DFT results

Calculations on a (0001)-oriented surface of Co (P6/mmm) (5.6 Å thick) with HSE (remark: doubtful: the cells may be in different spin or electronic states, so their differences needn't come from the stated change) yield a work function of 4.00 eV. Measurements on Co (hcp, P63/mmc) find a work function of 5.1 eV ((0001) face, 300 K, photoemission).

Calculations on the (101) surface of Ti4CrGe3 (I4/mcm) (8.8 Å film) with HSE yield a work function of 3.97 eV.

Calculations on the (110) surface of Nb4W3Mo4 (C2/m) (8.9 Å film) with HISS yield a work function of 4.31 eV.

With GGA-PBEsol, we obtain for a (010) film of SrCaGa2 (about 8 Å thick (on the ordered crystal's own axes), with Mg for the outermost Ca) a work function of 3.10 eV.